DFT results

Calculations on thallium vanadium sulfide (space group No. 217) with r2SCAN+rVV10 yield a formation energy of -0.7 eV per atom.
With PBE+D3, we obtain for Ag2In2GeSe6 (space group Cc) a lattice constant a of 12.702 Å, a lattice constant b of 7.498 Å, a lattice constant c of 12.660 Å and a cell angle β of 110.05 degrees. Experimentally, it has a = 12.692, b = 7.492, c = 12.644 Å (on the paper's own axes).
With BLYP, we obtain for KInS2 (space group C2/c) a lattice constant a of 11.456 Å, a lattice constant b of 11.435 Å, a lattice constant c of 15.512 Å and a cell angle β of 100.71 degrees.
Calculations on B2 TiCo (space group Pm-3m) with vdW-DF2 yield an elastic constant C33 of 227 GPa, an elastic constant C44 of 58.3 GPa and an elastic constant C66 of 58.3 GPa. Measurements on it find a C44 of 68 GPa (rectangular parallelepiped resonance).
Calculations on iridium with HSE06 yield a Debye temperature of 464 K. As measured, Ir (Fm-3m) has a Debye temperature of 420 K (calorimetric, fit of specific heat).
Calculations on CsCl-type LuPd (space group No. 221) with revPBE yield a lattice constant a of 3.473 Å. Measurements on LuPd (Pm-3m) find a = 3.415 Å (diffraction).
Calculations on NiSO4 (space group Cmcm) with vdW-DF3-opt2 (remark: in its own antiferromagnetic order) yield a magnetic moment of 0.0 μB per atom.
With vdW-DF-cx, we obtain for rock-salt magnesium sulfide (remark: without LO-TO splitting) a highest zone-center phonon of 240 cm⁻¹. As measured, it has a highest zone-centre phonon of 240 cm⁻¹ (infrared spectroscopy).
Calculations on gadolinium manganite (space group No. 62) with AM05 yield a volume of 11 Å³ per atom. Experiment gives GdMnO3 (Pnma) a volume of 11.59 Å³/atom (diffraction).
With r2SCAN+rVV10, we obtain for half-Heusler MnPtSn (space group No. 216) a lattice constant a of 6.180 Å. In experiments on it, a = 6.25 Å (cubic half-Heusler, 300 K, powder XRD).
With optB88-vdW, we obtain for spinel LiTi2O4 (space group Fd-3m) (remark: without LO-TO splitting) a highest zone-center phonon of 623 cm⁻¹. In experiments on LiTi2O4 (Fd-3m), the highest zone-centre phonon is 625 cm⁻¹ (at 294 K, by Raman scattering, on a single-crystalline film).
Calculations on BaGa2Ge2O8 (space group No. 14) with r2SCAN0 yield a calculated least direct gap of 6.57 eV.
Calculations on B2 cesium chloride with vdW-DF3-opt2 yield an isotropic shear modulus of 12.4 GPa, an isotropic Young's modulus of 30.9 GPa, an isotropic Poisson's ratio of 0.248, an elastic constant C11 of 39.4 GPa, an elastic constant C12 of 10.9 GPa and an elastic constant C13 of 10.9 GPa. In the lab, it shows a shear modulus of 9.91 GPa (CsCl type, 293 K, Hill average from single-crystal constants, ultrasonic pulse), a Young's modulus of 25 GPa (cubic, polycrystal, 293 K), a Poisson's ratio of 0.264 (isotropic value compiled from measured elastic data), a C11 of 36.44 GPa (single crystal, 298 K) and a C12 of 9 GPa (CsCl type, 298 K).
With PBE, we obtain for sillenite-type bismuth silicon oxide a lattice constant a of 10.282 Å. In the lab, Bi12SiO20 (I23) shows a = 10.104 Å (cubic, 296 K).
Calculations on europium(II) fluoride (space group No. 225) with vdW-DF3-opt2 yield an isotropic shear modulus of 30.7 GPa, an isotropic Young's modulus of 80.9 GPa, an isotropic Poisson's ratio of 0.319, an elastic constant C11 of 117 GPa, an elastic constant C12 of 52.8 GPa and an elastic constant C13 of 52.8 GPa. Experiment gives it a shear modulus of 30.79 GPa (fluorite, single crystal, 300 K, Hill average of single-crystal constants, ultrasonic pulse), a Poisson's ratio of 0.294 (fluorite, 300 K, Hill average, ultrasonic pulse), a C11 of 107.4 GPa (fluorite, single crystal, 300 K, ultrasonic) and a C12 of 43.4 GPa (fluorite, single crystal, 300 K, ultrasonic).
With SCAN, we obtain for α-tellurium dioxide a formation energy of -1.1 eV per atom. As measured, TeO2 (P41212) has a formation enthalpy of -77.69 kcal/mol (298 K).
Calculations on orthorhombic tungsten ditelluride with r2SCAN+rVV10 yield a cohesive energy of 4.58 eV per atom.
With rev-vdW-DF2, we obtain for sellaite (magnesium fluoride) an isotropic shear modulus of 51.1 GPa, an isotropic Young's modulus of 130 GPa, an isotropic Poisson's ratio of 0.274, an elastic constant C11 of 131 GPa, an elastic constant C12 of 86.7 GPa and an elastic constant C13 of 59.1 GPa. When it is measured, the shear modulus is 54.7 GPa, the Young's modulus is 138 GPa (298 K), the Poisson's ratio is 0.28 (298 K), the C11 is 138 GPa (single crystal), the C12 is 90.03 GPa (single crystal, 300 K) and the C13 is 62 GPa (single crystal).
With r2SCAN, we obtain for Ni2NbSn (space group No. 225) a formation energy of -0.2 eV per atom.
With RPBE, we obtain for KI (space group Fm-3m) a formation energy of -1.5 eV per atom. When it is measured, the formation enthalpy is -78.3 kcal/mol (NaCl type, 298 K).
Calculations on Zr2Ag (space group No. 139) with r2SCAN-L yield a lattice constant a of 3.265 Å and a lattice constant c of 12.096 Å. Measurements on it find a = 3.246, c = 12.004 Å (diffraction).
Calculations on half-Heusler titanium nickel tin with PET-OMATPES (a learned potential that was trained on r2SCAN), at its own relaxed structure and not DFT's yield a formation energy of -0.6 eV per atom.
With PBE+D3, we obtain for wurtzite BeO (space group P63mc) (remark: the highest of several in any direction) a LO phonon at Γ of 1090 cm⁻¹. As measured, BeO (P63mc) has a zone-centre LO phonon of 1097 cm⁻¹ (wurtzite (bromellite), E1).
Calculations on arsenic triiodide (space group No. 148) with HSEsol yield a formation energy of -0.2 eV per atom. Experimentally, AsI3 (R-3) has a formation enthalpy of -58.2 kJ/mol (D0_5, trigonal, 298 K).
Calculations on K3CdB5O10 (space group P21/c) with rVV10 yield a volume of 14 Å³ per atom. Experiment gives K3CdB5O10 (P21/c) a volume of 13.75 Å³/atom (296 K, diffraction).
With vdW-DF-cx, we obtain for copper iron selenide (space group No. 111) a calculated least direct gap of 0.48 eV.
With revPBE+D3, we obtain for Bi2CdS4 (space group No. 12) a volume of 23 Å³ per atom.
With r2SCAN, we obtain for lithium tetraborate (space group No. 110) (structure from r2SCAN with the rVV10 vdW correction) (remark: of the electrons alone, at long wavelengths) a refractive index of 1.60 and a birefringence of 0.0546. In the lab, Li2B4O7 (I41cd) shows a refractive index of 1.5968 (at 1100 nm, in the basal plane, 293 K) and a size of the birefringence of 0.055 (at 1014 nm).
With vdW-DF-cx, we obtain for MAX-phase chromium aluminum carbide a longitudinal speed of sound of 8.26 km/s, a transverse speed of sound of 5.05 km/s and a Debye temperature of 749 K. Measurements on Cr2AlC (P63/mmc) find a longitudinal speed of sound of 7.215 km/s (polycrystal, ultrasonic speeds of sound), a transverse speed of sound of 4.45 km/s (polycrystal, ultrasonic speeds of sound) and a Debye temperature of 644 K (polycrystal, from elastic constants, ultrasonic speeds of sound).
With BEEF-vdW, we obtain for δ-cesium lead iodide a volume of 50 Å³ per atom. When it is measured, the volume is 44.39 Å³/atom (293 K, diffraction).
With optB88-vdW, we obtain for zinc telluride an elastic constant C33 of 63.5 GPa, an elastic constant C44 of 29.2 GPa and an elastic constant C66 of 29.2 GPa. Experimentally, ZnTe (F-43m) has a C44 of 31.1 GPa (cubic, single crystal, 298 K).
With HSE06, we obtain for gallium antimonide (structure from r2SCAN with the rVV10 vdW correction) a calculated band gap of 0.8 eV. Experiment gives it a band gap of 0.8 eV (80 K, optical absorption edge).